Computed values

fluorite-type stannic oxide
functional: SevenNet-0 (machine-learned potential)
bulk modulus K: 194 GPa
measured: SnO2 (rutile, P42/mnm): bulk modulus = 203 GPa

C [R-3m], +2% biaxial strain in the (0001) plane
functional: GFN1-xTB (tight binding)
strain energy: 30.23 meV per atom
average in-plane stress (tensile positive): 26.80 GPa

MgLa₂O₄ [#139]
functional: PBEsol
hole effective mass (harmonic mean over directions): 1.739 m0

Cd5S4Se [I-4m2]
functional: HSE06
theoretical bandgap energy: 2.0 eV

NiPO4 [P3121]
functional: optB88-vdW
largest local magnetic moment (spin contribution): 1.889 μ_B

Cu₅NiSn₂ [#38], -3% equibiaxial strain in (010), other strain components zero
functional: LDA
density of states N(E) averaged over approximately E_F ± 0.2 eV: 0.362 states/eV per atom
average in-plane stress (tensile positive): -13.18 GPa

KRbMn2F6 [Fm-3m], +2.25% biaxial strain in the (001) plane
functional: CHGNet 0.3.0+D3(BJ) (machine-learned potential)
strain energy: 5.413 meV per atom
average in-plane stress (tensile positive): 2.387 GPa

AlCoTeSe [#156]
functional: PET-OMat-S (machine-learned potential)
V/N: 19 Å^3/atom

YSc₄GaN₆ [#99], at p = 9 GPa
functional: PBEsol
V/N: 11 Å^3/atom

Co₅Rh [#25]
functional: MACE-MPA-0 (machine-learned potential)
frequency of the lowest Γ-point optical mode (negative values denote imaginary frequencies): 71.12 cm-1

AuCu₃O₂ [#166]
functional: SevenNet-l3i5 (machine-learned potential)
single-crystal elastic constant C44: 4.80 GPa
Poisson's ratio (Hill): 0.482
polycrystalline longitudinal sound velocity: 3.172 km s⁻¹
transverse elastic wave velocity in the polycrystal: 0.585 km s⁻¹
Debye temperature Θ_D from the average sound velocity: 82.70 K

θ-aluminum oxide, biaxial ε_∥ = -1%, (001) plane
functional: revPBE+D3(BJ)
hole effective mass (harmonic mean over directions): 3.782 m0
strain energy: 2.184 meV per atom
average in-plane stress (tensile positive): -3.781 GPa

zinc-blende Sn₀.₅Ge₀.₅
functional: PBE
V/N: 30 Å^3/atom

NaScAl₄ [#6]
functional: r2SCAN
density of states N(E) averaged over approximately E_F ± 0.2 eV: 0.450 states/eV per atom

V2MnRu [P4/mmm]
functional: SevenNet-l3i5 (machine-learned potential)
single-crystal elastic constant C44: 66.11 GPa
Poisson's ratio (Hill): 0.387
polycrystalline longitudinal sound velocity: 6.960 km s⁻¹
transverse elastic wave velocity in the polycrystal: 2.983 km s⁻¹
Debye temperature Θ_D from the average sound velocity: 428.2 K

Sb₂RuAlO₆ [#12]
functional: MS2
density of states N(E) averaged over approximately E_F ± 0.2 eV: 0.217 states/eV per atom
spin polarization P close to the Fermi level: -65.23 %
largest local magnetic moment (spin contribution): 0.721 μ_B

Mg₂AuCd [#225]
functional: LDA
V/N: 18 Å^3/atom

Zr2TiSiO8 [I-4]
functional: rigid-ion Morse (force field)
bulk modulus K: 247 GPa

sulphur [#154]
functional: PBE+D3(BJ)
remark: doubtful
theoretical bandgap energy: 1.7 eV
measured: S (native sulfur, Fddd): band gap = 2.6 eV (approximate)

Hf₂Ta₂NbC₅ [#166], biaxial ε_∥ = +2%, (0001) plane
functional: PBEsol
cell length a: 3.250 angstrom
c-axis length: 38.52 angstrom
crystallographic density D_x: 12.32 g/cc
average nearest-neighbour interatomic distance: 2.262 angstrom
shortest Hf–X distance (X in the first shell): 2.296 angstrom
maximum first-shell Hf–neighbour separation r_max: 2.315 angstrom

ScAl₃O₆ [#146]
functional: MACE-MPA-0+D3(BJ) (machine-learned potential)
G_Hill: 116.8 GPa
aggregate Young's modulus Y (VRH): 296.0 GPa
single-crystal elastic constant C11: 406.3 GPa
single-crystal elastic constant C12: 165.6 GPa
single-crystal elastic constant C13: 114.0 GPa
single-crystal elastic constant C33: 330.2 GPa

lanthanum lutetium oxide [#156], same cell size and shape as LaScO₃
functional: r2SCAN
theoretical lowest direct band-gap energy E_dir: 4.847 eV
measured: LaLuO3 (Pnma): optical gap = 5.6 eV (at an unstated temperature, on a single crystal)

zinc-blende boron phosphide
functional: LDA
electron effective mass m*: 0.31 m0
measured: electron mass = 0.67 m_e (zincblende, 300 K)

Si₈C₇Ge [#6], -2.4% uniaxial deformation along [001]
functional: PBE
theoretical bandgap energy: 0.0 eV

Mo3Ga [Pm-3n], on the lattice of Cr3Ga
functional: PBEsol
density of states N(E) averaged over approximately E_F ± 0.2 eV: 0.269 states/eV per atom

BiNbSi2 [P63mc]
functional: r2SCAN+D3(BJ)
V/N: 26 Å^3/atom

Lu₂ScIn₉ [#164], biaxial ε_∥ = -0.8%, (112̄0) plane
functional: PBE
remark: doubtful
strain energy: 1.088 meV per atom

Sc₂TiSiO₇ [#8]
functional: PBEsol
V/N: 12 Å^3/atom

thortveitite (scandium disilicate) [#12], biaxial ε_∥ = +3%, (001) plane
functional: GW (G0W0 from PBE)
theoretical bandgap energy: 6.9 eV

GeSi₂O₆ [#21], biaxial ε_∥ = -1%, (001) plane
functional: PBE
strain energy: 1.003 meV per atom
average in-plane stress (tensile positive): -1.084 GPa

perovskite potassium magnesium trifluoride, +1.5% uniaxial deformation along [110]
functional: PBEsol
V/N: 13 Å^3/atom
measured: unstrained KMgF3 (Pm-3m): volume = 12.70 Å³/atom (diffraction)

Cd₃F₂Br₂Cl₂ [#69], -0.5% uniaxial deformation along [001]
functional: PBE
maximum first-shell F–neighbour separation r_max: 2.156 angstrom
strain averaged over the two transverse directions: 0.132 %